Calculated properties

- rhombohedral thallium(I) oxide [R-3m]: DFT-r2SCAN volume 23.8 Å³/atom; vs experimental value: volume 22.51 Å³/atom (diffraction)